3C-SiC (F-43m): calculated and measured properties

### Electron mobility at 300 K
| source | value | notes |
|---|---|---|
| PBEsol on HSE06 bands + spin-orbit coupling | 2053 cm²/(V s) | calculated |
| measured | 800 cm²/(V s) | 295 K, Hall mobility |
| measured | 1000 cm²/(V s) | 3C, 300 K, Hall mobility |
| measured | 950 cm²/(V s) | zincblende, 298 K |

### Highest zone-center phonon (calculated without LO-TO splitting)
| source | value | notes |
|---|---|---|
| r2SCAN0 | 822 cm⁻¹ | calculated |
| PBE | 775.2 cm⁻¹ | calculated |
| optB86b-vdW | 780 cm⁻¹ | calculated |
| PBE0 | 811 cm⁻¹ | calculated |
| PBEsol | 787 cm⁻¹ | calculated |
| PET-MAD-S 1.6 (machine-learned potential) | 755.6 cm⁻¹ | calculated |
| vdW-DF2 | 749 cm⁻¹ | calculated |
| optB88-vdW | 774 cm⁻¹ | calculated |
| Vashishta (force field) | 892.4 cm⁻¹ | calculated |
| LDA | 798.4 cm⁻¹ | calculated |
| r2SCAN | 798.4 cm⁻¹ | calculated |
| PET-OMat, harmonic, on a structure that the potential relaxed and DFT didn't | 777 cm⁻¹ | calculated |
| MACE-MPA-0 (machine-learned potential) | 744.6 cm⁻¹ | calculated |
| HSE06 | 810 cm⁻¹ | calculated |
| measured | 797.5 cm⁻¹ | 3C (zinc blende), 292 K, FTIR reflectance |

### Thermal expansion at 300 K
| source | value | notes |
|---|---|---|
| r2SCAN, quasi-harmonic to first order | 2.5 10⁻⁶/K | calculated |
| PET-OMAD-S (machine-learned potential) | 2.385 10⁻⁶/K | calculated |
| r2SCAN | 2.5 10⁻⁶/K | calculated |
| PBEsol | 2.32 10⁻⁶/K | calculated |
| PBE | 2.511 10⁻⁶/K | calculated |
| measured | 4.4 10⁻⁶/K | β, ceramic, sintered with B and C additives |